{"formula": "pyrochlore Y2Os2O7", "xc": "r2SCAN", "mean atomic volume [Å3/atom]": 12.0}
{"formula": "CsGdOs4Si2As2", "sg": "P4/mmm", "xc": "r2SCAN", "bulk modulus B [GPa]": 74}
{"formula": "Ca15Zn4GeO20", "sg": "P1", "xc": "r2SCANh", "mean atomic volume [Å3/atom]": 13.1}
{"formula": "Al15Ti8IrO40", "sg": "P1", "xc": "HSE06", "calculated direct gap Eg^dir [eV]": 2.69, "calculated band gap including spin-orbit coupling [eV]": 2.46, "density [g/cc]": 4.11, "energy relative to competing phases [meV atom⁻¹]": 42}
{"formula": "Zr8Ru2N5", "sg": "P4/mmm", "xc": "r2SCAN", "modulus of elasticity in shear [GPa]": 116, "Young's modulus E [GPa]": 296}
{"formula": "IrO3", "sg": "R-3c", "case": "neutral O vacancy", "xc": "r2SCAN with the RPA's correction", "O vacancy formation energy with RPA correction [eV]": 2.08}
{"formula": "Ba3ScPt2Zn2O3", "sg": "P4/mmm", "xc": "r2SCAN", "modulus of elasticity in shear [GPa]": 33, "Young's modulus E [GPa]": 86}
{"formula": "CaHf2GeO7", "sg": "Cmcm", "xc": "r2SCAN", "net magnetic moment μ [μB per atom]": 0.00}
{"formula": "PbGaF7", "sg": "P21", "xc": "r2SCAN+rVV10", "modulus of elasticity in shear [GPa]": 48, "Young's modulus E [GPa]": 117}
{"formula": "Na2SrPbSnTeSe3", "sg": "R3m", "xc": "r2SCAN+rVV10", "mean atomic volume [Å3/atom]": 28.9}
{"formula": "KCuGe", "sg": "P213", "xc": "r2SCAN", "mean atomic volume [Å3/atom]": 24.2}
{"formula": "Zr5Pd5Cu2Au8", "sg": "P2/c", "case": "(010) slab", "xc": "RPBE", "RPBE-calculated hydrogen adsorption energy ΔE_H* [eV]": -0.38}
{"formula": "lead-tin yellow type I (Pb2SnO4)", "sg": "P42/mbc", "case": "(100) slab", "xc": "r2SCAN", "surface energy per unit area [J/m²]": 0.39}
{"formula": "Pb3BiTe4", "sg": "Pm-3m", "xc": "r2SCAN", "density [g/cc]": 8.01, "energy relative to competing phases [meV atom⁻¹]": 58, "cohesive energy [eV per atom]": 2.85, "DOS(EF) [per eV per atom]": 0.39}
{"formula": "SrLa3Cr2Ru2O12", "sg": "P1", "xc": "r2SCAN", "maximum local magnetic moment [μB]": 2.33, "magnetic polarization J [T]": 0.15, "energy change from FM to the most stable non-FM ordering [meV per magnetic atom]": -33}
{"formula": "NdBN3H3", "sg": "P63/m", "xc": "TASK", "remark": "4f levels left out", "calculated Eg^dir − Eg (TASK) [eV]": 0.00}
{"formula": "LiCo3B2", "sg": "P6/mmm", "xc": "r2SCAN", "mean atomic volume [Å3/atom]": 10.0}
{"formula": "V6CN", "sg": "P-1", "case": "partner: Cu(111), face: (1 -1 0)", "xc": "r2SCAN", "r²SCAN adhesion energy per unit area on copper (111) [J/m²]": 3.43, "r2SCAN wetting ratio with Cu(111)": 1.09}
{"formula": "PbCdBr4", "sg": "P2/c", "case": "(021) slab", "xc": "r2SCAN+rVV10", "surface energy per unit area [J/m²]": 0.24}
{"formula": "Pt5Zn2Ge", "sg": "Pbam", "xc": "r2SCAN", "net magnetic moment μ [μB per atom]": 0.00}
{"formula": "kesterite-type Cu2ZnSiSe4", "case": "point defect H_i", "xc": "r2SCAN, against HSE06's band edges", "defect donor level below the conduction band edge [eV]": 1.04, "trap depth of the deepest defect level, relative to the nearest band edge [eV]": 0.89, "acceptor ionization energy ΔEA from the valence band edge [eV]": 0.89, "defect formation energy of interstitial hydrogen in the +1 charge state for EF at the top of the valence band [eV]": 1.08}
{"formula": "ErCl2", "sg": "P63/mmc", "xc": "r2SCAN+D4", "formation energy [eV per atom]": -2.37}
{"formula": "Ba4Lu6O13", "sg": "Iba2", "xc": "r2SCAN", "mean atomic volume [Å3/atom]": 16.6}
{"formula": "AgInI2", "sg": "I4/mcm", "xc": "r2SCAN+rVV10", "formation energy [eV per atom]": -0.39}
{"formula": "AlP", "sg": "Pbam", "xc": "HSE06", "calculated energy band gap [eV]": 2.61, "lab value": "AlP (zincblende, F-43m): band gap = 2.45 eV (298 K, indirect)"}
{"formula": "ScSiSb", "sg": "P4/nmm", "xc": "r2SCAN", "mean atomic volume [Å3/atom]": 20.6}
{"formula": "NaMoSeS", "sg": "P-1", "xc": "r2SCAN+rVV10", "net magnetic moment μ [μB per atom]": 0.00}
{"formula": "Na3CuO2", "sg": "Ibam", "xc": "r2SCAN", "net magnetic moment μ [μB per atom]": 0.00}
{"formula": "GeSi17C18", "sg": "Pm", "xc": "HSE06+D3", "formation energy [eV per atom]": -0.31}
{"formula": "SrAcMgO2(AsO4)", "sg": "Pnma", "xc": "r2SCAN", "net magnetic moment μ [μB per atom]": 0.00}
{"formula": "Ba3Nb9O14Br", "sg": "P4mm", "xc": "r2SCAN", "density [g/cc]": 6.58, "cohesive energy [eV per atom]": 6.51, "DOS(EF) [per eV per atom]": 0.168}
{"formula": "ZnCN2", "sg": "R-3m", "xc": "HSE06", "calculated energy band gap [eV]": 3.48, "lab value": "ZnCN2 (I-42d): band gap = 4.32 eV (indirect gap)"}